Computed values

Compound, Space group, Case, Functional, Remark, Result, measured
Ba3Al2MoO9, P-3m1, at a pressure of 6 GPa, mTASK, -, theoretical E_g^dir 2.548 eV, -
Sc2S3 (scandium(III) sulfide), C2/m, [010] axis strained uniaxially by -2.25%, HSE, -, theoretical E_g^dir 2.239 eV, unstrained Sc2S3 (Fddd): band gap 2.8 eV
YSeO3F, P21/m, -, GW (G₀W₀@r²SCAN), -, theoretical E_g^dir 6.766 eV, -
MgHg2Zn4O7, R3m, -, HSE03, -, theoretical E_g^dir 0.449 eV, -
AcAgOSe, P4/nmm, -, HSE, -, theoretical E_g^dir 1.936 eV, -
Al2Se2Te, I41md, [100] axis strained uniaxially by -4.5%, rSCAN, -, theoretical E_g^dir 2.775 eV, -
MgCd3O4, P-43m, +0.75% uniaxial strain along [110], HSE, -, theoretical E_g^dir 1.808 eV; E_strain 0.197 meV per atom; σ_uniaxial (tensile > 0) 0.557 GPa, -
In3Al2P4Sb, Imm2, -0.8% uniaxial strain along [100], HSE, -, theoretical E_g^dir 1.273 eV; E_strain 0.513 meV per atom; σ_uniaxial (tensile > 0) -0.822 GPa, -
Y2Sc2AlN5, Immm, -, RS-DDH, -, theoretical E_g^dir 1.560 eV, -
Cu2HgGeS2Te2, Fmm2, -, HISS, doubtful, theoretical E_g^dir 0.993 eV, -
HgCd4SSe4, R3m, keeping the HgZn4SSe4 lattice, LDA, doubtful: the gap is so narrow that the bands may be crossed or inverted, theoretical E_g^dir 0.128 eV, -
AgGaSSe, I212121, -, GGA-PBEsol, -, theoretical E_g^dir 0.623 eV, "AgGaSSe (alloy, I-42d): band gap 2.33 eV (nanostructure, UV-vis absorption edge extrapolation)"
S (sulfur), P3221, +3.6% [1-100]/[11-20] shear strain, HSE06+D3, -, theoretical E_g^dir 3.637 eV; E_strain 0.419 meV per atom; shear stress 0.124 GPa, -
MgZrN2, R-3m, -, PBEsol0, -, theoretical E_g^dir 3.815 eV, -
Ga2BP3, P3m1, [0001] axis strained uniaxially by +2.4%, HSE, -, theoretical E_g^dir 1.796 eV, -
ordered MgSe0.5Te0.5, I-42d, -1.2% biaxial strain parallel to (001), GLLB-SC, -, theoretical E_g^dir 4.566 eV, -
MgGaAlSeS2Te, P1, "(001) in-plane biaxial strain of +1.6%, no out-of-plane cell relaxation", HSE, -, theoretical E_g^dir 2.916 eV; E_strain 3.331 meV per atom; mean biaxial stress (tension positive) 1.258 GPa, -
GaAl2N3, P4/nmm, -2.4% biaxial strain parallel to (110), DD-RSH-CAM, -, theoretical E_g^dir 4.413 eV, "GaAl2N3 (alloy, P63mc): band gap 4.87 eV (film, optical transmittance and reflectance)"
MgCd2Zn4O7, Cm, +1% biaxial strain parallel to (001), GGA-PBEsol, -, theoretical E_g^dir 0.767 eV, -
AlBNP, Pmc21, -, HSE, -, theoretical E_g^dir 1.912 eV, -
SrAsH, P21/m, +0.8% biaxial strain parallel to (010), HSE, -, theoretical E_g^dir 1.401 eV; E_strain 0.583 meV per atom; mean biaxial stress (tension positive) 0.517 GPa, -
CaBeZnTe3, P3m1, -, HSE12s, -, theoretical E_g^dir 2.399 eV; directionally averaged hole effective mass (harmonic mean) 0.501 m_e, -
PbSnZn2Te4, I-4, -, HSE, -, theoretical E_g^dir 1.720 eV; directionally averaged hole effective mass (harmonic mean) 0.598 m_e, -
InTaF6, R-3m, -, CAM-B3LYP+SOC, -, theoretical E_g^dir 7.911 eV, -